Computed values

When B2 CoAl (under uniaxial strain of +2% in the [001] direction) is calculated with DFT-PBEsol, the volume is 11 Å³/atom. When Li2IrGa in F-43m is calculated with PET-OMAD-S (machine-learned potential), the volume is 13 Å³/atom. When Li2IrGa (Fm-3m) is measured, the volume is 13.77 Å³/atom (diffraction). When ZrVC2 in R3m is calculated with MACE-MPA-0 (machine-learned potential), the volume is 14 Å³/atom. When tetragonal GaAl2P3 in I-4m2 (under uniaxial strain of +0.8% in the [001] direction) is calculated with PET-OMat-S (machine-learned potential), the volume is 21 Å³/atom. We ran DFT-PBEsol on cubic ZrCu2Zn in Fm-3m and found that its volume is 14 Å³/atom. As measured, it has a volume of 14.75 Å³/atom (diffraction). We ran PET-OMAD-S (machine-learned potential) on L21 ScAu2Al and found that its volume is 17 Å³/atom. We ran revPBE on rocksalt CaTe and found that its volume is 34 Å³/atom. In experiments on it, the volume is 31.93 Å³/atom (diffraction). When rhombohedral Y2C in R-3m (-2% biaxial strain parallel to (0001)) is calculated with DFT-PBEsol, the volume is 22 Å³/atom. As measured, unstrained Y2C (R-3m) has a volume of 22.71 Å³/atom (diffraction). We ran LAK on orthorhombic Ca2PdO3 in Immm and found that its volume is 14 Å³/atom. When trigonal GaAlAs2 in P3m1 (under uniaxial strain of +2.4% in the [0001] direction) is calculated with DFT-PBEsol, the volume is 23 Å³/atom. When tetragonal Li2CaSiO4 in I-42m is calculated with DFT-PBEsol, the volume is 10 Å³/atom. In the lab, it shows a volume of 10.33 Å³/atom (diffraction). We ran DFT-r2SCAN on trigonal W4Al2CN in P-3m1 and found that its volume is 13 Å³/atom. We ran SevenNet-l3i5 (machine-learned potential) on ZrSiC2 in R3m (+2.25% uniaxial strain along [0001]) and found that its volume is 14 Å³/atom. We ran PET-OMat-S (machine-learned potential) on B20 PtAl (at 1.5 GPa) and found that its volume is 15 Å³/atom. We ran WC on zincblende GaAs in F-43m (at 1 GPa) and found that its volume is 23 Å³/atom. As measured, GaAs (F-43m) at ambient pressure has a volume of 22.59 Å³/atom (diffraction). We ran DFT-PBEsol on BaPb2As2 in P-3m1 and found that its volume is 32 Å³/atom. We ran DFT-PBEsol on MgGeN2 in R-3m (+1.5% biaxial strain in the (0001) plane) and found that its volume is 10 Å³/atom. When C15 CaIr2 is calculated with DFT-PBEsol, the volume is 17 Å³/atom. We ran DFT-r2SCAN on AlB2-type YB2 and found that its volume is 12 Å³/atom. As measured, it has a volume of 11.98 Å³/atom (diffraction). When rhombohedral CsLuS2 in R-3m is calculated with PET-OMAD-S (machine-learned potential), the volume is 27 Å³/atom. We ran DFT-PBEsol on trigonal CaMg2N2 in P-3m1 (-2.4% biaxial strain parallel to (0001)) and found that its volume is 13 Å³/atom. When cubic Al3Pb in Pm-3m is calculated with PET-OMAD-S (machine-learned potential), the volume is 20 Å³/atom. When δ-HfN (at 1.5 GPa) is calculated with DFT-PBEsol, the volume is 11 Å³/atom. As measured, HfN (Fm-3m) at ambient pressure has a volume of 11.53 Å³/atom (diffraction). When zincblende AlP in F-43m is calculated with SCAN, the volume is 20 Å³/atom.